Simulation summary

Calculations on wurtzite indium mononitride [P6<sub>3</sub>mc] with PBE0 yield a theoretical minimum direct band gap of 1.346 eV. Measurements on it find a band gap of 0.7 eV (300 K, direct).

With HSE06@PBE, we obtain for AlGaBAs<sub>3</sub> [P3m1] (-0.8% biaxial strain in the (0001) plane) a theoretical minimum direct band gap of 0.908 eV.

With r2SCANh, we obtain for Au<sub>7</sub>InO<sub>4</sub> [C2/m] a theoretical minimum direct band gap of 1.453 eV.

Calculations on Pb<sub>2</sub>SiN<sub>2</sub>Cl<sub>2</sub> [C2/m] (at 2 GPa) with HSE06@PBE yield a theoretical minimum direct band gap of 3.118 eV.

With LDA, we obtain for SnBaS<sub>3</sub> [P6<sub>3</sub>/mmc] a theoretical minimum direct band gap of 0.342 eV.

With PBEsol+D3, we obtain for Rb<sub>4</sub>HCl<sub>3</sub> [P4/mmm] (-1% biaxial strain in the (100) plane) a theoretical minimum direct band gap of 3.529 eV.

Calculations on AlBN2 [P3m1] (+1% biaxial strain in the (0001) plane) with HSE06@PBE yield a theoretical minimum direct band gap of 6.384 eV.

With WC, we obtain for Ni<sub>3</sub>Rb<sub>2</sub>S<sub>4</sub> [Fmmm] a theoretical minimum direct band gap of 0.773 eV.

With PBE0@PBE, we obtain for anatase-type tin(IV) oxide a theoretical minimum direct band gap of 4.704 eV. Experiment gives SnO2 (P42/mnm) a band gap of 3.47 eV (298 K).

Calculations on MoSeTe [P-6m2] with LDA+SOC yield a theoretical minimum direct band gap of 0.351 eV.

With HSE06@PBE, we obtain for ZnBa<sub>3</sub>P<sub>2</sub>Te [P4/mmm] a theoretical minimum direct band gap of 1.357 eV.

Calculations on TaLaBa<sub>2</sub>O<sub>6</sub> [C2/m] (-1% biaxial strain in the (001) plane) with PBEsol yield a theoretical minimum direct band gap of 3.730 eV.

With PBEsol, we obtain for In2GaAlN4 [Pm] (+1% uniaxial strain along [010]) a theoretical minimum direct band gap of 0.625 eV.

With PBEsol, we obtain for BaSrHf2O6 [Fm-3m] a theoretical minimum direct band gap of 3.709 eV.

Calculations on a sheet of PbZnSe2 with PBE0@PBE yield a theoretical minimum direct band gap of 2.691 eV.

With AM05, we obtain for CO<sub>2</sub> (carbon dioxide) [P6<sub>2</sub>22] (at 9 GPa) a theoretical minimum direct band gap of 6.529 eV.

Calculations on 2H-carborundum [P6<sub>3</sub>mc] (-1% uniaxial strain along [11-20]) with r2SCAN yield a theoretical minimum direct band gap of 4.469 eV. Experimentally, unstrained SiC (cubic, F-43m) has a smallest direct gap of 6.0 eV (300 K).

With HSE06@PBE, we obtain for SrYGaO4 [I4mm] (at 16 GPa) a theoretical minimum direct band gap of 6.014 eV.

Calculations on a freestanding sheet of ordered ZrS<sub>1.5</sub>Se<sub>0.5</sub> with HSE06 yield a theoretical minimum direct band gap of 1.558 eV.

With HSE06@PBE, we obtain for ordered GaTe<sub>0.25</sub>Se<sub>0.75</sub> [P3m1] (+1.5% uniaxial strain along [1-100]) a theoretical minimum direct band gap of 0.938 eV.

With GW (G0W0 from PBE), we obtain for CdZn3O4 [Amm2] a theoretical minimum direct band gap of 1.081 eV. Experiment gives CdZn3O4 (alloy, P63mc) a band gap of 2.46 eV (film, near-band-edge luminescence).

Calculations on zinc-blende boron nitride (-0.8% biaxial strain in the (001) plane) with GW (G0W0 from PBE) yield a theoretical minimum direct band gap of 10.99 eV. In experiments on BN (hexagonal (layered), P63/mmc), the smallest direct gap is 6.42 eV (film, 300 K, photocurrent excitation spectroscopy).

With PBEsol, we obtain for rhombohedral zinc hafnium tin oxide Zn2HfSnO6 [R3, #146] (at 4 GPa) a theoretical minimum direct band gap of 2.757 eV.

Calculations on SrHfO<sub>3</sub> (strontium hafnium oxide) [P4mm] with HSE06 yield a theoretical minimum direct band gap of 5.835 eV. In experiments on SrHfO3 (Pnma), the band gap is 6.1 eV (film, spectroscopic ellipsometry).

With HSE06@PBE, we obtain for ordered Cd<sub>0.5</sub>Zn<sub>0.5</sub>Se [P-4m2] a theoretical minimum direct band gap of 1.743 eV. When Cd0.5Zn0.5Se (alloy, F-43m) is measured, the band gap is 2.1 eV (experimental value quoted from Adachi's 2009 compilation).

Calculations on NaLaTi2O6 [I-42m] with LDA yield a theoretical minimum direct band gap of 2.004 eV.

Calculations on tetragonal zirconium oxide sulfide [P4/nmm] (+3% uniaxial strain along [110]) with GW (G0W0 from PBE) yield a theoretical minimum direct band gap of 1.613 eV.

Calculations on cubic cesium trichlorostannate [Pm-3m] with PBEsol yield a theoretical minimum direct band gap of 0.477 eV. Experiment gives it an optical gap of 2.83 eV (at room temperature, by diffuse reflectance, on a powder).

With HSE06, we obtain for a freestanding sheet of Ge<sub>2</sub>SbScSe<sub>5</sub> (-2% biaxial strain in its plane) a theoretical minimum direct band gap of 0.966 eV.

Calculations on Cd2HgSTe2 [Imm2] (+1.6% uniaxial strain along [001]) with r2SCAN yield a theoretical minimum direct band gap of 0.423 eV.

Calculations on KScF<sub>4</sub> (potassium scandium tetrafluoride) [I-4m2] with PBEsol yield a theoretical minimum direct band gap of 5.978 eV.

With HSEsol, we obtain for a freestanding sheet of InI (indium monoiodide) (-0.8% biaxial strain in its plane) a theoretical minimum direct band gap of 2.523 eV.